First-principles data

HISS gives Sc2ZnN (Cmcm) a calculated energy gap of 0.00 eV. HSE03 gives a (110)-oriented CoNiSi surface (Pnma) (d_slab = 7.3 Å) a calculated energy gap of 0.00 eV. HSE06 predicts that the (010) surface of Y6RuRh5 (Cmmm) (21.5 Å film) has a calculated energy gap of 0.00 eV. HSE06 gives a (010)-oriented Ge2Bi2Se5 surface (Cm) (d_slab = 5.7 Å) a calculated energy gap of 1.71 eV. HSEsol gives a (010)-oriented AgCuNiSn surface (Ama2) (d_slab = 8.9 Å) a calculated energy gap of 0.00 eV. HSEsol gives a (11-20)-oriented CsGeSbBr6 surface (P312) (d_slab = 3.6 Å) a calculated energy gap of 2.95 eV. HISS+SOC predicts that a (100)-oriented Cs2AgCuBr6 surface (I4/mmm) (d_slab = 11.1 Å) has a calculated energy gap of 1.23 eV. HSE12 gives a (001) film of MoNiB2 (about 13 Å thick (on the ordered crystal's own axes), with Co for the outermost Ni) a calculated energy gap of 0.00 eV. HSE06 predicts that ilmenite nickel titanate (remark: not the ground state) has a calculated energy gap of 4.07 eV. r²SCAN+rVV10 gives a (100)-oriented MnZn2N3 surface (Cmc2_1) (d_slab = 9.4 Å) (remark: not the ground state) a calculated energy gap of 0.30 eV. HSE06 gives CuGa2S3Br (P1) a calculated energy gap of 2.23 eV. HSE06 gives Ca3Pt3NiPd2Ge6 (F222) a calculated energy gap of 0.00 eV. PBEsol predicts that a (110)-oriented Ti3Ir surface (Fm-3m) (d_slab = 6.6 Å) has a calculated energy gap of 0.00 eV. When bulk Ti3Ir (Pm-3n) is measured, the band gap is 0 eV (a metal, no gap). r2SCAN gives a (001)-oriented monoclinic yttrium oxide surface (C2/m) (d_slab = 22.5 Å) a calculated energy gap of 1.29 eV. When bulk Y2O3 (cubic, Ia-3) is measured, the band gap is 5.6 eV. r2SCAN gives the (101) surface of Pt4PdAu (P4/mmm) (10.8 Å film) a calculated energy gap of 0.00 eV. optB86b-vdW predicts that Sr4PbS5 (I4/mmm) has a calculated energy gap of 1.45 eV. HISS gives a (11-20)-oriented Ba4CaTe5 surface (R-3m) (d_slab = 4.8 Å) a calculated energy gap of 3.34 eV. HSE06+D3 gives In5GaSe3S3 (Cm) a calculated energy gap of 1.55 eV. r²SCAN+rVV10 gives the (100) surface of Fe4Co5 (I4/mmm) (8.4 Å film) a calculated energy gap of 0.00 eV. PBEsol gives a (10-10)-oriented Rh2Au3Zn4 surface (P-3m1) (d_slab = 7.4 Å) a calculated energy gap of 0.00 eV. HSE06 gives a (010)-oriented InGa4As4Sb surface (Cm) (d_slab = 4.1 Å) a calculated energy gap of 2.03 eV. HSE06 gives a (100)-oriented CoPtPdNi surface (I-4m2) (d_slab = 5.6 Å) a calculated energy gap of 0.00 eV. HSE06 predicts that Au3In2Sn (P2_1/m) has a calculated energy gap of 0.00 eV. PBEsol gives the (100) surface of Zr2AuAg (I4/mmm) (6.3 Å film) a calculated energy gap of 0.00 eV.